Simulation summary

C7H5NO5 (P-1), +0.8% biaxial strain in the (100) plane by r2SCAN+D3(BJ) → computed min. direct gap 2.731 eV
W3Mo2 (Fmmm), +1.5% uniaxial strain along [001], other dimensions held by LDA → DOS within ~0.2 eV of EF 0.547 states/eV per atom, stress along the uniaxial loading direction (positive for tension) 7.387 GPa
hexagonal CuAuBa2As2 (P-6m2), P = 2 GPa by r²SCAN → average volume per atom 25.6 Å³ per atom
hexagonal SnTi4SiC2 (P-6m2), uniaxial strain ∥ [11-20]: -0.5% by LDA → DOS within ~0.2 eV of EF 0.413 states/eV per atom
Sc2Pb3Ge (Pm) by PET-OMat-S (machine-learned potential) (remark: without LO-TO splitting) → highest phonon wavenumber at q = 0 (without LO–TO splitting) 189 cm⁻¹
tetragonal Ga3AlMg4Ba4 (I4mm), uniaxial strain ∥ [110]: +0.75% by PBEsol → strain energy Es 0.133 meV atom⁻¹, stress along the uniaxial loading direction (positive for tension) 0.293 GPa
tetragonal NbTiCrN3 (I4mm) by HSE06 (remark: not the ground state) → DOS within ~0.2 eV of EF 0.340 states/eV per atom, electron spin polarization in an energy window around EF 15.92 %, largest local magnetic moment (spin contribution) 2.651 μ_B
tetragonal HgRuBa2N (P4/mmm) by r2SCAN+SOC → ΔEf -0.52 eV per atom
monoclinic HfS3 (P21/m), uniaxial strain ∥ [100]: +3% by HSE06+D3 → computed energy gap 1.88 eV; vs observed: unstrained HfS3 (monoclinic P2_1/m, P21/m): band gap 2.45 eV (single crystal, UV-VIS absorption)
rhombohedral InMoMg2O6 (R3), (0001) biaxial strain, ε = +1% by PBEsol+U → magnetic moment per atom 0.10 Bohr magnetons per atom
ErNiAs (F-43m) by N12 → average volume per atom 18.0 Å³ per atom
monoclinic SrN6 (P21/m), uniaxial strain ∥ [100]: +1.5% by OFR2 → median optical transition energy 5.606 eV, strain energy Es 0.769 meV atom⁻¹, stress along the uniaxial loading direction (positive for tension) 0.952 GPa